Simulation summary

Q: What does DFT-HSE06 give for orthorhombic FeGaO3 (Pna2_1)?
A: The magnetization M is 0.00 μB/atom.
Measurements on it find a saturation moment per atom of 0.09 μB (orthorhombic Pc2_1n, ceramic, 5 K, vibrating sample magnetometry).

Q: What does DD-RSH-CAM with spin-orbit coupling give for orthorhombic ordered Mg0.5Cd0.25Zn0.25S (Pmn2_1)?
A: The theoretical VBM–CBM gap is 4.38 eV.